With HSE06, we obtain for rhombohedral Sc₆WO₁₂ (space group R3̄, No. 148) (under biaxial strain of -1.2% in the (0001) plane) a strain normal to the (0001) plane of 0.903 %.
With PBEsol, we obtain for tetragonal CoRu₂Cu (space group P4/mmm, No. 123) a lowest optical phonon at the zone centre (negative if imaginary) of 128.6 cm⁻¹.
Calculations on orthorhombic HfS₅ (space group Cmcm, No. 63) with MACE-MPA-0+D3(BJ) (machine-learned potential) yield a volume of 22.1 Å³/atom.
With HSE06, we obtain for orthorhombic Nb₂Si₂CGe₃ (space group Cmm2, No. 35) (remark: doubtful: it includes the strain energy of another functional's geometry) a formation energy of 0.29 eV/atom.
Calculations on TlRbLi2TeSe (space group Pm) (-1.5% biaxial strain in the (001) plane) with PET-OMat-S (machine-learned potential) yield an energy relative to the unstrained cell of 1.424 meV/atom and a mean in-plane stress, positive in tension of -0.551 GPa.
With PET-OMat-S (machine-learned potential), we obtain for Ca5Ga2P4 (space group Cmce) (at 2 GPa) a volume of 26.0 Å³/atom.
With rSCAN, we obtain for Sc6InGaN8 (space group C2) (remark: doubtful: it includes the strain energy of another functional's geometry) a formation energy of -1.64 eV/atom.
Calculations on monoclinic C₈H₁₀N₂ (space group P2₁/c, No. 14) with r2SCAN+D3(BJ) yield a volume of 8.6 Å³/atom. Experiment gives C8H10N2 (P21/c) a volume of 9.35 Å³/atom (295 K, diffraction).